Calculated properties

compound, symmetry, system, theory, theoretical lowest direct bandgap [eV], measured
Y3GeN3O2, Fmm2, -, HSE06@PBE, 3.749, -
Ga2AlP3, #156, -, DFT-PBE, 1.454, -
In3P2As, #8, Cm atomic arrangement with 44% mixed pairs, DFT-PBEsol, 0.237, -
PbZrO3, #99, -, HSE06@PBE, 3.742, -
c-HfO2, -, -, DFT-HSE06, 5.421, HfO2 (phase not stated): smallest direct gap 5.9 eV
SnPtS4, #12, -, PBE+D3(BJ), 1.430, -
ScNbCl8, P2, -, DFT (LDA), 1.569, -
WMo3S6Se2, #8, under 6 GPa pressure, PBE0@PBE, 2.545, -
NbPO5, #129, sheared by +4.5% between the [001] and [100] axes, DFT-PBEsol, 3.229, -
SiSn, R3m, -, PBE0, 1.563, -
1T-HfSe2, -, -, DFT-r2SCAN, 1.750, "smallest direct gap 2.02 eV (1T, reflectivity)"
WMoSTe3, #156, +1% [11-20] uniaxial strain, HSEsol, 1.176, -
Rb2YCuCl6, Fm-3m, -, DFT-PBEsol, 2.636, -
Sr3ZrTi2O9, #164, sheared by +1.5% between the [11-20] and [0001] axes, DFT-HSE06, 3.972, -
Pb2ZrTiO6, #123, at the lattice parameters of Ba2ZrTiO6, HSEsol, 3.243, -
spinel ZnAl2Se4, -, at the lattice parameters of ZnMn2Se4, WC, 1.560, "unstrained ZnAl2Se4 (I-4): band gap 3.52 eV (13 K, optical energy gap)"
ordered Sn0.0625Si0.25Ge0.6875, #6, (010)-plane biaxial strain: +1%, DFT-HSE06, 0.586, -
ε-InSe, P-6m2, +1% biaxial strain in the (0001) plane, B3PW91, 1.148, "unstrained InSe (P-6m2): band gap 1.31 eV (4 K, near-band-edge photoluminescence peak)"
ordered In0.25Al0.75N, #6, -, PBE0@PBE, 4.001, -
Al5BP6, #8, -, HSE06@PBE, 2.254, -
ordered Ge0.5Si2.5N4, #82, "biaxially strained by +3% in the (110) plane, cell otherwise fixed", HSE06@PBE, 4.473, -
ZrSnHf2Si4O16, #71, "biaxially strained by -3.6% in the (001) plane, cell otherwise fixed", HSE06@PBE, 4.361, -
InGaO3, Cm, -, revPBE, 1.394, "InGaO3 (β-Ga2O3 type, C2/m): band gap 3.3 eV (approximate)"
YTaBr2Cl6, #1, -0.5% [001] uniaxial strain, HSE06@PBE, 3.095, -
zinc-blende GaAs, F-43m, +1.6% uniaxial strain along [110], PBE+D3(BJ), 0.282, "unstrained GaAs (zincblende, F-43m): band gap 1.42 eV (297 K, earlier measurement quoted from literature)"
YGaN2, #156, -, DFT (LDA), 1.206, -
ordered InP0.25As0.75, #215, +0.8% [111] uniaxial strain, DFT-HSE06, 0.386, -
ordered Cd0.25Zn0.75O, #156, (0001)-plane biaxial strain: +0.75%, DFT-PBE, 0.196, "Cd0.25Zn0.75O (alloy, P63mc): band gap 2.46 eV (film, near-band-edge luminescence)"
Sr3AlAs3, #64, -, DFT-r2SCAN, 1.305, -
In2AlN3, #12, at the lattice parameters of Y2AlN3, DFT-r2SCAN, 0.828, -
PbS2O5, #14, -, DFT-PBEsol, 3.629, -
zinc-blende AlP, -, -, PBEsol+D3(BJ), 3.352, "smallest direct gap 3.62 eV (zincblende, 298 K)"